When indium aluminum nitride (In2AlN3) in P63mc, No. 186 is calculated with GW (G0W0 from r²SCAN), the calculated widest gap near the Fermi level is 1.220 eV and the calculated gap between filled and empty levels is 1.220 eV. We ran mBEEF on ZnCuCd5STe6 in P1, No. 1 (two widely spaced dopants) and found that its calculated widest gap near the Fermi level is 0.969 eV and its calculated gap between filled and empty levels is 0.000 eV. We ran r²SCAN+rVV10 on a two-dimensional structure of GeI2 in R-3m, No. 166 (number of layers: 1) and found that its hole mass (harmonic mean over directions) is 0.787 m_e. We ran DFT (r2SCAN) on the Mo-Ga compound MoGa5 in C2/c, No. 15 and found that its lattice constant a is 8.803 Å, its lattice constant b is 5.089 Å and its lattice constant c is 8.953 Å. When the (11-20) face of silver bromide (AgBr3) in R-3m, No. 166 (slab thickness = 6.3 Å) is calculated with SCAN, the calculated smallest direct gap is 1.036 eV. When a neutral vacant Al site (next to 9 Al and 2 Ru) in Ru-Rh-Al compound RuRhAl12 in Amm2, No. 38 (28-atom cell, chemical potentials of the pure elements) is calculated with DFT (r2SCAN), the formation energy is 1.0 eV. We ran DFT (PBEsol) on the (11-20) face of Ba-Ag-Zn compound BaAgZn2 in R3m, No. 160 (slab thickness = 11.2 Å) and found that its calculated band gap is 0.0 eV. When lanthanum silver gold silicide (La2AgAuSi2) in C2/m, No. 12 is calculated with MS1 (remark: doubtful: it includes the strain energy of another functional's geometry), the energy of mixing from LaAuSi and LaAgSi in the P63/mmc structure is 3.892 meV/atom. We ran r²SCAN+SOC on a neutral Pt vacancy (4-fold site) in MgLa2Pt3Sn4 in P-4m2 (30-atom cell) and found that its density of states within about 0.4 eV of the Fermi level is 0.384 states/eV per atom. We ran DFT (r2SCAN) on the (10-10) face of Zr-Pt-Cu-Al compound Zr3PtCu2Al3 in P-62m, No. 189 (slab thickness = 5.7 Å) and found that its surface energy is 2.3 J/m2. When Pb8SeS5Te2 in Fmm2, No. 42 is calculated with hybrid DFT (HSE06), the formation energy is -0.5 eV/atom. When a neutral interstitial O atom in sodium barium gallium fluoride (NaBaGaF6) in P312, No. 149 (27-atom supercell) is calculated with hybrid DFT (HSE06), the calculated widest gap near the Fermi level is 6.593 eV and the calculated gap between filled and empty levels is 6.593 eV. When the (001) face of potassium manganese fluoride (KMnF3) in P21/m, No. 11 (slab thickness = 8.8 Å) is calculated with hybrid DFT (HSE06) (remark: not the ground state), the electron affinity is 1.8 eV. As measured, GeCu2O4 (I41/amd) has an ordered moment of 0.89 μB (for Cu, 2 K, neutron powder diffraction). When spinel GeCu2O4 is calculated with SOGGA, the largest spin moment on one atom is 0.547 μB. As measured, ZnBaTe2O7 (Ama2) has a = 5.55, b = 15.316, c = 7.31 Å (296 K, diffraction, on the paper's own axes). When ZnBaTe2O7 in Ama2, No. 40 is calculated with DFT (r2SCAN), the lattice constant a is 5.560 Å, the lattice constant b is 15.40 Å and the lattice constant c is 7.322 Å. We ran HISS on the (010) face of CdPb3SeTe3 in Cm, No. 8 (slab thickness = 4.4 Å) and found that its ionization energy is 5.6 eV. When strontium uranium nickel oxide (Sr2UNiO6) in Fm-3m, No. 225 is calculated with DFT (PBEsol), the bulk modulus is 138 GPa. We ran r²SCANh on a neutral vacant Sc site (next to 5 Cl and 1 Ni) in scandium nickel chloride (Sc7NiCl12) in R-3, No. 148 (40-atom supercell) (remark: doubtful) and found that its calculated widest gap near the Fermi level is 0.369 eV and its calculated gap between filled and empty levels is 0.241 eV. When the (100) surface of MgLaSn in I4/mmm (9.1 Å film) is calculated with r²SCAN+SOC, the work function is 3.4 eV. We ran EAM (force field) on the Cu-Pt-Au compound Cu7PtAu in Imm2, No. 44 and found that its volume is 12 Å³/atom. When the (10-10) surface of Hf3Ir2RhAl3 in P-62m (6.2 Å film) is calculated with DFT (PBEsol), the calculated band gap is 0.0 eV. When LaSnO in P4/nmm is calculated with r²SCAN+rVV10, the calculated band gap is 0.0 eV. We ran hybrid DFT (HSE06) on In2Cu2TeS3 in C2, No. 5 and found that its mean distance from S to its 4 nearest neighbours is 2.426 Å and its mean distance from Te to its 4 nearest neighbours is 2.671 Å. We ran HISS on the (110) face of Y-Ag-Al compound YAg2Al in Fm-3m, No. 225 (slab thickness = 4.8 Å) and found that its work function is 3.4 eV. We ran DFT (LDA) on the (11-20) face of Pt-Au compound PtAu3 in R-3m, No. 166 (slab thickness = 7.1 Å) and found that its work function is 5.3 eV. When BaSrCa4P2Sb2 in I4mm is calculated with SCAN+rVV10, the formation energy is -1.1 eV/atom. When the (110) surface of Y4Au3Zn in P4/mmm (10.1 Å film) is calculated with hybrid DFT (HSE06), the work function is 3.4 eV. When the (10-10) face of Li-Tb-Bi compound Li3TbBi2 in P-3m1, No. 164 (slab thickness = 8.0 Å) is calculated with DFT (r2SCAN), the largest spin moment on one atom is 5.964 μB. We ran r²SCAN+rVV10 on a neutral Ba vacancy (9-fold site) in Ba3InSe4Cl in I4/mcm (36-atom cell) (remark: doubtful: the moment doesn't fit the electron count, so bands are partly filled on this k-mesh) and found that its net spin moment of the cell is 1.746 μB and its largest spin moment on one atom is 0.134 μB. When a neutral vacant Zr site in yttrium zirconium selenide (YZrSe3) in P-1, No. 2 (30-atom supercell) is calculated with DFT (r2SCAN), the mean outward shift of the defect site's first shell of neighbours is 0.044 Å and the largest shift of a host atom is 0.285 Å. We ran PET-OMat-S (machine-learned potential) on the Mg-Pt compound Mg5Pt3 in I4/mcm, No. 140 and found that its formation energy is -0.7 eV/atom. We ran r²SCAN+SOC on GaInAsSb in P4mm, No. 99 and found that its density of states within about 0.2 eV of the Fermi level is 0.341 states/eV per atom and its mean Fermi velocity is 8.367 10⁵ m/s.